B1 terbium arsenide by GGA-PBEsol → ρ 8.131 g/cm^3, mean nearest-neighbour distance 2.880 Å, unit-cell parameter a 5.759 Å, avg. NN distance at the Tb site (6 neighbors) 2.880 Å [experiment: a = 5.824 Å]
NiAgAl2 (R3m), +3% biaxial strain in the (0001) plane by GGA-PBEsol (remark: doubtful) → elastic strain energy 15.11 meV/atom
cinnabar cadmium telluride, on the lattice of HgTe by GGA-PBEsol (remark: doubtful) → θ<sub>D</sub>^el 173.3 K [experiment: unstrained CdTe (F-43m): Debye temperature = 158 K (from elastic constants, from measured elastic constants)]
ZrHfGe<sub>2</sub>O<sub>8</sub> (Pmm2) by SevenNet-l3i5 (machine-learned potential) → volume 10 Å³/atom
FeBiO3 (R3c) by PW91 (remark: not the ground state) → DOS near E<sub>F</sub> (about ±0.2 eV) 0.605 states/eV per atom, spin polarization around the Fermi energy -64.52 %, maximum local spin moment 2.764 Bohr magnetons [experiment: ordered moment = 3.8 μB (for Fe, approximate)]
CuSe (copper(II) selenide), ultrathin sheet, on the lattice of FeSe by SevenNet-l3i5 (machine-learned potential) (remark: without LO-TO splitting) → maximum zone-center phonon frequency (no LO-TO splitting) 254 cm^-1
SnCdSb<sub>2</sub> (P3m1), +1% uniaxial strain along [0001] by PBE+rVV10L → DOS near E<sub>F</sub> (about ±0.2 eV) 0.292 states/eV per atom, elastic strain energy 0.521 meV/atom, tension-positive uniaxial stress 0.521 GPa
Re3SnC (Pm-3m, No. 221) by r²SCAN → E<sub>f</sub> 0.5 eV/atom